First-principles data

ZrPd2Si2 in I4/mmm; PET-OMAD-S (machine-learned potential); ΔE_f: -0.9 eV atom⁻¹
K5AuO2Te in P4/mmm; HSE03+SOC; calculated minimum direct band gap: 2.287 eV; directional harmonic mean hole mass ⟨1/m_h*⟩⁻¹: 1.596 m₀; Voigt–Reuss–Hill shear modulus: 11.43 GPa; modulus of elasticity (Hill average): 29.54 GPa; single-crystal elastic constant C11: 42.54 GPa; single-crystal elastic constant C12: 8.70 GPa
Ti2CuPdGa2 in P-6m2; PBEsol; basal-plane resistivity scaling figure of merit (ρ_0λ): 23.55 10⁻¹⁶ Ω m²; ρλ product along [001]: 4.262 10⁻¹⁶ Ω m²; ν_VRH: 0.302; polycrystalline longitudinal elastic wave velocity v_l: 5.538 km s⁻¹; polycrystalline transverse sound velocity: 2.947 km s⁻¹; θ_D from the mean sound velocity: 402.4 K
Ba2WO5 in Pnma, +1.2% [100] uniaxial strain; PBEsol; calculated minimum direct band gap: 2.952 eV; vs experiment: unstrained Ba2WO5 (Pnma): band gap = 3.9 eV (powder, UV-vis diffuse reflectance)